{"formula": "trigonal AgAl₃Cu", "sg": "P3m1, #156", "xc": "r2SCAN", "a [Å]": 4.221, "length of lattice vector c [Å]": 5.202, "density ρ [g/cm^3]": 5.222, "avg. NN distance r_NN [Å]": 2.503, "minimum interatomic distance [Å]": 2.458}
{"formula": "marcasite-type cobalt ditelluride", "case": "substitutional Ni impurity at the Co site, 12.5% Ni-doped", "xc": "PBE", "a [Å]": 5.349, "b-axis lattice constant [Å]": 6.312, "length of lattice vector c [Å]": 3.927, "average distance from the impurity site to the 6 nearest atoms [Å]": 2.626, "per-atom volume change ΔV/V_0 [%]": 0.507}
{"formula": "HfSc3N4", "sg": "Pm-3m", "case": "O substituting for N (next to 2 Hf and 4 Sc), 1 in 16", "xc": "PBE", "a [Å]": 4.511, "average distance from the impurity site to the 6 nearest atoms [Å]": 2.305, "per-atom volume change ΔV/V_0 [%]": -0.069}
{"formula": "monoclinic Bi₃SbSe₃Te₃", "sg": "Cm, #8", "xc": "r2SCAN+D3(BJ)", "a [Å]": 20.33, "b-axis lattice constant [Å]": 4.244, "length of lattice vector c [Å]": 7.356, "density ρ [g/cm^3]": 7.209, "avg. NN distance r_NN [Å]": 2.912, "β (conventional cell) [degrees]": 96.68}
{"formula": "monoclinic tungsten sulfide selenide (WSeS)", "sg": "C2/m, #12", "case": "substitutional Br impurity at the S site (site 1 of 2), 1 out of 8", "xc": "PBE+D3(BJ)", "a [Å]": 25.82, "b-axis lattice constant [Å]": 3.216, "length of lattice vector c [Å]": 5.565, "average distance from the impurity site to the 3 nearest atoms [Å]": 2.621, "per-atom volume change ΔV/V_0 [%]": 0.696}
{"formula": "cubic NaO₄Pd₃", "sg": "Pm3̄n, #223", "xc": "r2SCAN", "a [Å]": 5.672, "expt.": "a = 5.648 Å (cubic NaPt3O4 type, powder, diffraction)"}
{"formula": "Be4TeO7", "sg": "F-43m", "case": "P substituting for O (4-fold site), 1 in 28", "xc": "PBEsol", "a [Å]": 7.707, "average distance from the impurity site to the 4 nearest atoms [Å]": 1.973, "per-atom volume change ΔV/V_0 [%]": 4.100}
{"formula": "B2 AlSc", "sg": "Pm3̄m, #221", "case": "substitutional Pd impurity at the Al site, 1 out of 16", "xc": "r2SCAN", "a [Å]": 3.370, "average distance from the impurity site to the 8 nearest atoms [Å]": 2.893, "per-atom volume change ΔV/V_0 [%]": -0.009}
{"formula": "WMoS2Se2", "sg": "P3m1", "case": "Sc substituting for Mo, 1 in 4", "xc": "PBE+D3(BJ)", "a [Å]": 3.260, "length of lattice vector c [Å]": 12.34, "average distance from the impurity site to the 6 nearest atoms [Å]": 2.549, "per-atom volume change ΔV/V_0 [%]": 2.069}
{"formula": "trigonal ordered Mg₀.₅Zn₀.₅O", "sg": "P3m1, #156", "case": "substitutional N impurity at the O site (site 2 of 6), 4.17% N-doped", "xc": "PBE", "a [Å]": 3.298, "length of lattice vector c [Å]": 15.66, "average distance from the impurity site to the 4 nearest atoms [Å]": 1.995, "per-atom volume change ΔV/V_0 [%]": 0.119}
{"formula": "tetragonal Ga₃S₄Sb", "sg": "I4/mmm, #139", "case": "substitutional Sn impurity at the Sb site, 1 out of 4", "xc": "PBE", "a [Å]": 5.469, "length of lattice vector c [Å]": 10.91, "average distance from the impurity site to the 6 nearest atoms [Å]": 2.768, "per-atom volume change ΔV/V_0 [%]": -0.205}
{"formula": "monoclinic Pt₂SSe₂Te", "sg": "Cm, #8", "xc": "PBEsol", "a [Å]": 11.84, "b-axis lattice constant [Å]": 3.780, "length of lattice vector c [Å]": 6.544}
{"formula": "6R-tantalum disulphide", "xc": "r2SCAN+rVV10", "a [Å]": 3.343, "length of lattice vector c [Å]": 35.98, "expt.": "a = 3.34 Å (6R)"}
{"formula": "rhombohedral CHfOTi", "sg": "R3m, #160", "case": "substitutional Zr impurity at the Ti site, 1 out of 7", "xc": "PBEsol", "a [Å]": 3.147, "length of lattice vector c [Å]": 15.53, "average distance from the impurity site to the 6 nearest atoms [Å]": 2.269, "per-atom volume change ΔV/V_0 [%]": 1.735}
{"formula": "trigonal InN₆Sc₂Y₃", "sg": "P3m1, #156", "case": "substitutional Ti impurity at the Sc site (site 1 of 2), 16.7% Ti-doped", "xc": "PBE", "a [Å]": 3.356, "length of lattice vector c [Å]": 16.25, "average distance from the impurity site to the 6 nearest atoms [Å]": 2.234, "per-atom volume change ΔV/V_0 [%]": -1.222}
{"formula": "GaBP2", "sg": "P3m1", "case": "Mg substituting for Ga, 1 in 9", "xc": "PBEsol", "a [Å]": 3.467, "length of lattice vector c [Å]": 5.987, "average distance from the impurity site to the 4 nearest atoms [Å]": 2.363, "per-atom volume change ΔV/V_0 [%]": 0.064}
{"formula": "cubic BaO₆ScSrTa", "sg": "F4̄3m, #216", "xc": "PBEsol", "a [Å]": 8.143}
{"formula": "cubic BaMg₂Tl", "sg": "Fm3̄m, #225", "xc": "r2SCAN", "a [Å]": 7.714}
{"formula": "monoclinic ordered Ga₀.₆Al₀.₄As", "sg": "Cm, #8", "case": "substitutional Si impurity at the As site (site 4 of 5), 1 out of 15", "xc": "PBE", "a [Å]": 7.051, "b-axis lattice constant [Å]": 4.075, "length of lattice vector c [Å]": 16.72, "average distance from the impurity site to the 4 nearest atoms [Å]": 2.435, "per-atom volume change ΔV/V_0 [%]": -0.124}
{"formula": "monoclinic ordered Sn₀.₁Ge₀.₇Si₀.₂", "sg": "Cm, #8", "case": "substitutional P impurity at the Ge site (site 4 of 7), 1 out of 21", "xc": "PBEsol", "a [Å]": 6.991, "b-axis lattice constant [Å]": 4.036, "length of lattice vector c [Å]": 16.63, "average distance from the impurity site to the 4 nearest atoms [Å]": 2.423, "per-atom volume change ΔV/V_0 [%]": -0.319}
{"formula": "hexagonal La₂SSe₂", "sg": "P6̄m2, #187", "xc": "PBE", "a [Å]": 4.635, "length of lattice vector c [Å]": 9.438, "density ρ [g/cm^3]": 4.425, "avg. NN distance r_NN [Å]": 2.923, "minimum interatomic distance [Å]": 2.676}
{"formula": "monoclinic TaW₅", "sg": "P2/m, #10", "xc": "LDA", "a [Å]": 2.737, "b-axis lattice constant [Å]": 4.466, "length of lattice vector c [Å]": 7.733, "density ρ [g/cm^3]": 19.33, "avg. NN distance r_NN [Å]": 2.709, "β (conventional cell) [degrees]": 90.07}
{"formula": "orthorhombic NTiZr", "sg": "Cmmm, #65", "xc": "PBEsol", "a [Å]": 6.948, "b-axis lattice constant [Å]": 7.610, "length of lattice vector c [Å]": 3.143, "density ρ [g/cm^3]": 6.119, "avg. NN distance r_NN [Å]": 2.136, "minimum interatomic distance [Å]": 2.090}
{"formula": "beta-AuTi₃", "case": "substitutional Zn impurity at the Au site, 1 out of 8", "xc": "r2SCAN", "a [Å]": 5.082, "average distance from the impurity site to the 12 nearest atoms [Å]": 2.841, "per-atom volume change ΔV/V_0 [%]": -0.282}